According to r2SCAN+D3(BJ), GaSnSe3 (P-31m, No. 162) has a lowest optical phonon frequency at Γ (imaginary shown as negative) of 38.71 cm-1.

According to r2SCAN+rVV10+SOC, NaLaOsH6 (F-43m) has an average volume per atom of 10.8 Å^3/atom.

At the DFT (PBEsol) level, SrSn4Se5 (Immm, No. 71) (-2% uniaxial strain along [010]) shows a strain-induced change in total energy of 5.002 meV/atom and a uniaxial tensile stress (negative in compression) of -3.059 GPa.

According to r2SCAN meta-GGA, PtS (platinum(II) sulfide) (P4_2/m, No. 84) (-1.5% uniaxial strain along [110]) has a unit cell dimension c of 6.642 Å, a density ρ of 11.02 g/cm³, an average nearest-neighbor distance of 2.322 Å, a shortest S–neighbor distance in the first coordination shell of 2.306 Å, a longest S–neighbour distance in the first coordination sphere of 2.356 Å and a mean ε_trans of 0.500 %. In experiments on unstrained PtS (P42/mmc), the density is 10.25 g/cm³.

According to DFT (PBEsol), MgH4O2Cl2 (C2/m, No. 12) has an enthalpy of formation of -1.42 eV per atom. As measured, MgH4O2Cl2 (C2/m) has a formation enthalpy of -305.86 kcal/mol (298 K).

According to HSE06 hybrid DFT, AlScZr2 (Pmm2, No. 25) (remark: doubtful: it includes the strain energy of another functional's geometry) has an enthalpy of formation of -0.17 eV per atom.

According to TPSS, RuCo2Ga (Fm-3m, No. 225) has a magnetization M of 1.09 Bohr magnetons per atom.

According to DFT (PBEsol), MgAgSb (F-43m) has an average volume per atom of 22.6 Å^3/atom. Experimentally, MgAgSb (I-4c2) has a volume of 22.27 Å³/atom (diffraction).